Simulation summary

crystal, space group, system, theory, result, experiment
ordered Nb0.5Ta0.5B, P4/mmm, -, PET-MAD-S 1.6 (machine-learned potential), softest optical mode frequency at q = 0 (negative if unstable) 169.3 1/cm, -
VSe2, -, nanosheet, PW91, density of states within about 0.2 eV of the Fermi energy 0.476 states/eV per atom; spin polarization near EF 75.92 %; maximum local spin moment 1.256 μ_B, -
delafossite InCuO2, -, -, MACE-MPA-0+D3(BJ) (machine-learned potential), V/N 14.0 Å3/atom, volume = 13.60 Å³/atom (diffraction)
MoReO6, P42_12, -1% biaxial strain parallel to (100), optB88-vdW, calculated bandgap 0.00 eV, -